First-principles data

Compound  Space group  System  Theory  Remark  Result  measured
Pb₂Hf₂ZrO₈  C2/m  external pressure of 5 GPa  r2SCAN  -  direction-averaged hole mass mh (harmonic mean) 0.752 m0; median optical excitation energy 7.637 eV  -
RhBiSe  P2₁3  external pressure of 3 GPa  mBJ  -  direction-averaged hole mass mh (harmonic mean) 0.332 m0  -
Cd4Mg2SeTe5  Cm  -  LDA  -  direction-averaged hole mass mh (harmonic mean) 0.221 m0  -
delta-GaSe  P63mc  +2.4% shear strain between [11-20] and [0001]  r2SCAN+D3(BJ)  -  direction-averaged hole mass mh (harmonic mean) 0.308 m0; total energy per atom referenced to zero strain 0.441 meV per atom; tangential stress 0.213 GPa  GaSe (P63mc): hole mass = 1.17 m_e (film, 3 layers, in the basal plane, room-temperature ARPES)
CaMgPb2P4  I-4  -  EV93  -  direction-averaged hole mass mh (harmonic mean) 0.437 m0  -
C14H4S12  P21  -  r2SCAN+D3(BJ)  -  direction-averaged hole mass mh (harmonic mean) 1.149 m0  -
Ruddlesden-Popper Ba₂SnO₄  -  +2% strain applied along the [110] axis  TASK  doubtful  direction-averaged hole mass mh (harmonic mean) 1.982 m0  -
NaSeO₂F  P2₁/m  -  PBEsol  doubtful  direction-averaged hole mass mh (harmonic mean) 4.748 m0  -
TiSn4C5  P3m1  -  r2SCAN  -  direction-averaged hole mass mh (harmonic mean) 0.443 m0; median optical excitation energy 4.788 eV  -
CuAuAl₂S₄  I4̄  external pressure of 2 GPa  LDA  -  direction-averaged hole mass mh (harmonic mean) 0.730 m0  -
SnPb₅SeTe₅  Pm  -  r2SCAN  doubtful  direction-averaged hole mass mh (harmonic mean) 0.110 m0  -
ScSn2TaO6  Fm-3m  -  vdW-DF-C09  -  direction-averaged hole mass mh (harmonic mean) 0.385 m0  -
Ir₂Sn₂SeS  Pc  under biaxial strain of -2.4% in the (010) plane  r2SCAN+rVV10+SOC  -  direction-averaged hole mass mh (harmonic mean) 0.312 m0  -
CO₂  Pbcn  -  HSE06+D3  doubtful  direction-averaged hole mass mh (harmonic mean) 3.538 m0  -
Cd₄SnSiO₈  P2/m  external pressure of 1.5 GPa  r2SCAN  doubtful  direction-averaged hole mass mh (harmonic mean) 5.565 m0  -
C₁₀H₈N₆  P2₁/c  sheared by +2.25% between the [100] and [010] axes  rVV10  doubtful  direction-averaged hole mass mh (harmonic mean) 3.103 m0  -